First-principles data

When the (010) surface of Al2GeSiO7 (Cm) (7.8 Å film) is calculated with rigid-ion Morse (force field), the γ_surf is 2.41 J m-2.

When a neutral vacancy on the indium sublattice in cubic ordered InSb0.25P0.75 (P-43m) (relative to the pure elements, supercell of 32 atoms) is calculated with PBEsol, the energy of formation is 2.51 eV.

When a neutral S-on-Nb antisite in a sheet of NbS2 (36-atom cell) is calculated with PBE (remark: doubtful), the mean density of states in a window of roughly ±0.4 eV centred on E_F is 0.531 states/eV per atom.

When the (001) surface of ZnSnO3 (C2/m) (7.5 Å film) is calculated with PBEsol, the EA is 5.97 eV.

When fcc copper is calculated with PBE, the mean atomic volume is 12.0 Å³/atom. Measurements on Cu (Fm-3m) find a volume of 11.79 Å³/atom (293 K, diffraction).

When a (001) film of WSi2 (about 12 Å thick) is calculated with RPBE, the mean density of states in a window of roughly ±0.2 eV centred on E_F is 0.494 states/eV per atom.

When a (0 0 1) slab of rocksalt potassium chloride (film 15.6 angstroms in thickness) is calculated with HSE06, the computed E_gap is 6.25 eV. In the lab, bulk KCl (NaCl type, Fm-3m) shows a band gap of 8.5 eV.

We ran PBE+D3(BJ) on a two-dimensional crystal of monoclinic BiSb3SeTe5 (Cm) (1-layer) and found that its ΔE_f is -0.08 eV atom⁻¹.

We ran LDA on a (10-10) slab of rhombohedral ordered PbS0.5Se0.5 (R-3m) (film 6.1 angstroms in thickness) (remark: doubtful: it includes the strain energy of another functional's geometry) and found that its γ_surf is 0.57 J m-2.

We ran LDA on a neutral O vacancy (site 3 of 4) in Mg4CdCuO6 (P2/m) (24-atom cell) (remark: doubtful: the moment doesn't fit the electron count, so bands are partly filled on this k-mesh) and found that its total spin magnetic moment of the cell is 0.502 Bohr magnetons and its maximum local spin moment is 0.193 Bohr magnetons.

We ran HSEsol on a two-dimensional crystal of MoSSe (remark: doubtful) and found that its valence band maximum below the vacuum level is 5.82 eV.

When a (11-20) slab of trigonal ordered Ga0.5Al0.5P (P3m1) (film 9.6 angstroms in thickness) is calculated with PBE (remark: doubtful: it includes the strain energy of another functional's geometry), the γ_surf is 0.75 J m-2.